Simulation summary

At the optB86b-vdW level, filled skutterudite LaRu4P12 shows an elastic constant C33 of 302 GPa, an elastic constant C44 of 103 GPa and an elastic constant C66 of 103 GPa.
At the LAK level, rutile FeF2 [P42/mnm, no. 136] shows a volume of 12 Å³ per atom. As measured, FeF2 (P42/mnm) has a volume of 12.17 Å³/atom (diffraction).
At the r2SCANh level, skutterudite PrRu4P12 (remark: 4f moments left out) shows a net moment of 0.0 μB per atom.
According to PBE, rock-salt RbBr [Fm-3m] has an electronic permittivity of 2.46. Experimentally, it has an electronic permittivity of 2.34.